rhombohedral KO3Br(11-20) slab (R3m), 5.9 Å thick film | HSEsol | ionization energy 7.77 eV
Al6As5P (Cm), (010) surface, 18.1 Å film | PBE+D3(BJ) | ionization energy 5.26 eV
β-Si3N4(0001) slab, 7.3 Å thick film | DFT (PBE) | ionization energy 5.78 eV
orthorhombic GeS (Pnma), sheet, 1 layer | DFT (LDA) | ionization energy 5.14 eV; vs experimental value: GeS (orthorhombic (GeS-type, Pnma)): ionisation energy 5.7 eV (photoemission)
Ag2O3 (Fdd2), (010) surface, 12.8 Å film | DFT (PBEsol) | ionization energy 6.62 eV
rhombohedral InGaZnO4(11-20) slab (R3m), 6.6 Å thick film | hybrid DFT (HSE06) | ionization energy 7.34 eV
orthorhombic Ti2SeS(100) slab (Imm2), 6.7 Å thick film | DFT (PBE) | ionization energy 3.88 eV
Ga3PAsSb (P3m1), (11-20) surface, 6.1 Å film | DFT (PBE) | ionization energy 4.88 eV
monoclinic HfS3 (P2_1/m), 2D slab, 2 layers thick | PBE0@PBE | ionization energy 6.82 eV
rhombohedral ScNbCo2Sb2(11-20) slab (R3m), 8.3 Å thick film | DFT (LDA) | ionization energy 4.41 eV
Hf3Zr2S9Se (Cm), sheet, 1 layer | rVV10 | ionization energy 6.33 eV
thortveitite-type In2Ge2O7(110) slab, 5.3 Å thick film | DFT (LDA) | ionization energy 7.56 eV
TiO2, (100) film, about 9 Å thick | RPBE | ionization energy 7.53 eV
monoclinic InGaSe2 (Cm), 2D slab, 2 layers thick | DFT (r2SCAN) (remark: doubtful) | ionization energy 5.79 eV
Sn3S2Se4 (C2/m), sheet, 2 layers | PBE+rVV10L | ionization energy 6.02 eV
Al2AsSb (R3m), (11-20) surface, 8.4 Å film | hybrid DFT (HSE06) | ionization energy 5.48 eV
Pt3SSe5 (P31m), sheet, 1 layer | PBE+D3(BJ) (remark: doubtful) | ionization energy 5.86 eV
trigonal Mg2SSe(11-20) slab (P3m1), 8.3 Å thick film | HSE06@PBE | ionization energy 7.05 eV
2H-CuScO2(11-20) slab, 6.4 Å thick film | DFT (PBEsol) | ionization energy 4.41 eV
Cd2ZnSeTe2 (Imm2), (010) surface, 10.9 Å film | DFT (r2SCAN) | ionization energy 5.45 eV
trigonal CaV2As2(11-20) slab (P-3m1), 3.9 Å thick film | DFT (PBEsol) | ionization energy 4.18 eV
orthorhombic BaAg2SnSe4(001) slab (I222), 8.6 Å thick film | DFT (PBEsol) | ionization energy 5.20 eV
Al2SeS, 2D slab | DFT (PBEsol) | ionization energy 6.06 eV
YScInN3, film with its surfaces parallel to the (010) planes, slab thickness of about 7 Å, indexed in the ordered cell, Y atoms nearest the surface replaced with Ga | DFT (PBE) | ionization energy 4.64 eV
rhombohedral Sb2S3 (R-3m), 2D slab, 3 layers thick | DFT (LDA) | ionization energy 5.78 eV
wurtzite CuCl (P63mc), (10-10) surface, 6.4 Å film | DFT (PBE) | ionization energy 5.00 eV
BiIr2NbS8, neutral S vacancy (V_S) (site 5 of 8) in a sheet, 36-site supercell | DFT (r2SCAN) (remark: doubtful) | ionization energy 5.87 eV
LiBiCl4 (C2/m), sheet, 2 layers | r2SCAN+D3(BJ) | ionization energy 7.75 eV
rhombohedral GaSbSe2Te (R3m), 2D slab, 1 monolayer | DFT (LDA) (remark: doubtful) | ionization energy 5.50 eV
trigonal Ga2AlPAs2(11-20) slab (P3m1), 8.0 Å thick film | PBE0@PBE | ionization energy 5.99 eV
Sr2Ca2SiGe (Pmn21), (100) surface, 9.8 Å film | r2SCAN+rVV10 | ionization energy 3.00 eV
rhombohedral NaYS2(11-20) slab (R-3m), 8.0 Å thick film | HSE06@PBE | ionization energy 5.68 eV